Calculated properties

According to PBEsol, NaNiS2 [No. 15] (cell parameters taken from NaNiSe2) has a D(E) averaged from about 0.2 eV below to about 0.2 eV above EF of 0.697 states/eV per atom. According to PBEsol, AlB2-type scandium diboride (+2% uniaxial deformation along [11-20]) has a D(E) averaged from about 0.2 eV below to about 0.2 eV above EF of 0.305 states/eV per atom, a ⟨vF⟩ of 6.021 10⁵ m/s, an energy relative to the unstrained structure of 5.881 meV per atom and a uniaxial stress (+ tensile, − compressive) of 9.624 GPa. According to PBEsol, lanthanum copper oxysulfide [No. 129] (remark: without LO-TO splitting) has a maximum zone-center phonon frequency (no LO-TO splitting) of 464 1/cm. According to HSE06, TaNbV2O10 [No. 6] ((100) plane strained biaxially by +2.4%) has a theoretical energy gap of 3.03 eV. At the vdW-DF-cx level, Al2NP [R3m] shows a lowest zone-centre optic mode frequency (negative when imaginary) of 146.3 1/cm. At the r²SCAN level, lanthanum dihydride [No. 225] (cell parameters taken from LuH2) shows a mean NN distance of 2.162 angstrom and a mean distance between the lanthanum site and the 8 closest atoms of 2.162 angstrom. According to PET-OMat-S (machine-learned potential), CrTiNbN3 [No. 164] (ordered, space group P-3m1, 0% unlike pairs) has an E − E(P3m1 ordering) of 12.39 meV per atom. According to r²SCAN, cubic dititanium carbide has an atomic volume of 13.4 Å3/atom. According to GFN1-xTB (tight binding), In4SbAs3 [No. 215] (+1.12% shear, axes [110] and [001]) has an energy relative to the unstrained structure of -6.370 meV per atom and a shear component of the stress tensor of 0.149 GPa. At the PET-OMAD-S (machine-learned potential) level, KNaAl2Te4 [No. 97] (-3% uniaxial deformation along [001]) shows a lowest zone-centre optic mode frequency (negative when imaginary) of 49.42 1/cm. At the PBEsol level, SnNiPF [No. 123] shows a ΔHf of -0.44 eV per atom. According to LDA, V2TaNbSe8 [No. 12] has a ΔHf of -0.66 eV per atom. At the LDA level, gallium antimonide shows a K0 of 56 GPa. In the lab, it shows a bulk modulus of 56 GPa (zincblende). According to LDA, a sheet of AlNbAs2Br2 (+0.8% biaxial strain in its plane) (remark: doubtful) has an electron affinity χ of 5.19 eV. According to LDA, LiAgSe [No. 129] ((001) in-plane biaxial strain of +2%, no out-of-plane cell relaxation) (remark: doubtful: the gap is so narrow that the bands may be crossed or inverted) has a theoretical energy gap of 0.05 eV. At the PBE level, Co2HfSi2 [No. 139] (at p = 12 GPa) shows a D(E) averaged from about 0.2 eV below to about 0.2 eV above EF of 0.464 states/eV per atom. At the r²SCAN level, WTiO4 [Pmn21] (at 2 GPa) shows a length of lattice vector a of 2.849 angstrom, a cell length b of 9.524 angstrom, a lattice constant c of 4.765 angstrom, a theoretical density of 7.596 g cm⁻³, a mean NN distance of 1.939 angstrom and a minimum distance from O to its nearest neighbors of 1.895 angstrom. According to SCAN, WSSe [No. 187] has a hole eff. mass (directional harmonic avg.) of 0.694 m_0. According to HSE06+D3(BJ), a two-dimensional structure of arsenic selenide (uniaxial strain εxx = -2.4%, x ∥ shortest lattice vector) has an electron affinity χ of 3.80 eV. At the rSCAN level, Cd4MgSe5 [No. 119] shows a hole eff. mass (directional harmonic avg.) of 0.317 m_0. According to GFN1-xTB (tight binding), a two-dimensional structure of ZrPtS2Se2 (+4.5% uniaxial strain along the shortest lattice vector, other dimensions fixed) has a hole eff. mass (directional harmonic avg.) of 1.364 m_0, an energy relative to the unstrained structure of 12.73 meV per atom and a uniaxial stress (tension positive) of 2.378 N/m. At the LDA level, MnZnTiO4 [No. 74] (+1.5% uniaxial deformation along [001]) shows a magnetic moment per atom of 0.70 μB/atom. At the rev-vdW-DF2 level, TaPtSe4 [No. 12] shows a ΔHf of -0.48 eV per atom. According to PBE, HfZrCN [R3m] (-1% biaxial strain in the (0001) plane) has an energy relative to the unstrained structure of 4.026 meV per atom and an average in-plane stress (σxx + σyy)/2 (tensile > 0) of -5.313 GPa. According to HSE06@PBE, matlockite PbFCl has a theoretical direct gap Eg,dir of 4.508 eV. When PbFCl (P4/nmm) is measured, the band gap is 5.2 eV (single crystal, reflection spectroscopy). According to revPBE, Sc2SeTe2 [No. 160] has a hole eff. mass (directional harmonic avg.) of 0.260 m_0. At the GW (G0W0@PBE) level, Mg2GeSiN4 [I-4] (at 10 GPa) shows a theoretical energy gap of 4.91 eV. At the CHGNet 0.3.0+D3(BJ) (machine-learned potential) level, stannite CCdTS [No. 121] shows an atomic volume of 20.7 Å3/atom. According to LDA, CoPd2NiGe4 [No. 6] (at p = 9 GPa) has a length of lattice vector a of 5.442 angstrom, a cell length b of 3.330 angstrom, a lattice constant c of 5.895 angstrom, a theoretical density of 9.652 g cm⁻³, a mean NN distance of 2.339 angstrom and a minimum distance from Co to its nearest neighbors of 2.324 angstrom. At the PBE level, Ru2IrNiSi8 [No. 160] (at p = 20 GPa) shows an atomic volume of 13.4 Å3/atom. According to revPBE, KYPt2Sb2 [No. 25] has a D(E) averaged from about 0.2 eV below to about 0.2 eV above EF of 0.336 states/eV per atom. According to r²SCAN, Cu2CrF5 [No. 15] has a maximum atom-resolved spin moment of 2.960 Bohr magnetons.